Computed values

Task: estimate the vdW-DF-cx result for Cl substituting for O (ClO) (site 1 of 2) in Mn2FeMoO6 (R3, #146) (1 in every 24 substituted) (remark: doubtful: it includes the strain energy of another functional's geometry).
Answer: substitutional energy 3.10 eV

Task: estimate the DFT (r2SCAN) result for high-temperature La2WO6.
Answer: V/N 15.1 Å3/atom
Measurements on it find a volume of 15.04 Å³/atom (298 K, diffraction).

Task: estimate the HSE06+D3 result for a 2D form of HfS2 (R-3m, #166) (N = 3 layers).
Answer: VBM depth below vacuum 6.98 eV

Task: estimate the r2SCAN+rVV10 result for a neutral vacancy on the O sublattice (VO) (next to 2 Zn) in Sr2ZnO3 (Immm, #71) (30-atom supercell, referenced to the pure elements) (remark: doubtful: it includes the strain energy of another functional's geometry).
Answer: E_form 4.79 eV

Task: estimate the DFT (PBEsol) result for Ag substituting for Zn in ZnO (F-43m) (1 in 16).
Answer: substitutional energy 3.92 eV

Task: estimate the DFT (r2SCAN) result for Cd2Hg4Zn6Te3Se9 (Fmm2, #42).
Answer: calculated band gap 0.60 eV

Task: estimate the HSE03 result for a (11-20)-oriented surface of SrIrZn2 (R-3m, #166) (8.6 Å thick film).
Answer: electronic density of states near the Fermi level (within about 0.2 eV) 0.353 states/eV per atom

Q: What does DFT (PBEsol) give for NaLiH6Si4O12 (Cc, #9)?
A: The one-third of the trace of the high-frequency dielectric tensor is 2.444 and the n_avg (long-wavelength limit, mean over directions) is 1.563.